ZnNiFe4O8 in R3m, No. 160 by r²SCAN+U -> me* (∥ ab) 1.5 m₀, electron effective mass along the c axis 1.5 m₀
LaCe2MoN5 in I4/mcm, No. 140 by hybrid DFT (HSE06) -> computed smallest valence-to-conduction band separation at the same k-point 0.95 eV
Sr2Mg3Cu2 in C2/m by DFT (r2SCAN) -> average Bader volume of Sr 22.9 Å3, average Bader volume of Mg 16.1 Å3, average Bader volume of Cu 42.0 Å3
BiInSn2Te4 in I-4m2, No. 119 by r²SCAN+rVV10 -> Bi 6s partial density of states at the Fermi level per eV per Bi atom 0.009, Bi 6p partial density of states at the Fermi level per eV per Bi atom 0.48, In 5s partial density of states at the Fermi level per eV per In atom 0.20, In 5p partial density of states at the Fermi level per eV per In atom 0.074, Sn 5s partial density of states at the Fermi level per eV per Sn atom 0.032, Sn 5p partial density of states at the Fermi level per eV per Sn atom 0.14
Cs3CePa3Se8 in R-3m by r²SCAN+rVV10 -> mean net atomic charge of Cs from Bader analysis 0.78 e, mean net atomic charge of Ce from Bader analysis 1.75 e, mean net atomic charge of Pa from Bader analysis 1.98 e, mean net atomic charge of Se from Bader analysis -1.25 e
NaLaP2O7 in Pnma, No. 62 by r²SCAN with spin–orbit coupling -> spin splitting ΔEVB 0.00 meV, spin-splitting parameter α of the valence band 0.00 eV Å, spin-orbit-induced spin splitting in the conduction band 0.00 meV, spin-splitting coefficient αCB 0.00 eV Å
Nb3CuC in Cmcm, No. 63 by DFT (r2SCAN) -> L* (CIELAB colour) 79, CIE 1976 a* coordinate 0.00, CIELAB b* (+ yellow, − blue) 6, colour coordinate C* (CIELAB) 6
SrMg4Ga4 in P4_2/nmc, No. 137 by DFT (r2SCAN) -> dNN(Ga–Ga) 2.48 Å, minimum magnesium–gallium bond distance d_min 2.73 Å, minimum strontium–gallium bond distance d_min 3.62 Å
VOF3 in Cm, No. 8 by r²SCAN+rVV10 -> cell volume per atom 12 Å³ per atom; vs measured: VOF3 (P21/c): volume 13.02 Å³/atom (183 K, diffraction)
Hf6PdCu in I4/mmm by DFT (r2SCAN) -> DOS(EF) (with SOC) 0.81 per eV per atom
Au3Ga2Sn in Pmma, No. 51 by DFT (r2SCAN) -> cell volume per atom 20 Å³ per atom
tetragonal Fe3B in I-4, No. 82 by DFT (r2SCAN) -> Fe 3d partial density of states at the Fermi level per eV per Fe atom 0.54, B 2p partial density of states at the Fermi level per eV per B atom 0.19
TiW in I4/mmm, No. 139 by DFT (r2SCAN) -> abs. cross section per particle volume (small sphere in water, 400–700 nm) 14 μm²/μm³, abs. cross section per particle volume (small sphere in water, 700–1350 nm) 4.6 μm²/μm³
Cu6Zn2Si in C2/m, No. 12 by DFT (r2SCAN) -> abs. cross section per particle volume (small sphere in water, 400–700 nm) 21 μm²/μm³, abs. cross section per particle volume (small sphere in water, 700–1350 nm) 2.3 μm²/μm³
Sr2AgAu3Sn4 in P-4m2, No. 115 by DFT (r2SCAN) -> spectral position of the reflectivity minimum 550 nm, minimum reflectance of the dip 42 %
YbAg3P2S8 in C2/c, No. 15 by DFT (r2SCAN) -> DOS(EF) (with SOC) 0.59 per eV per atom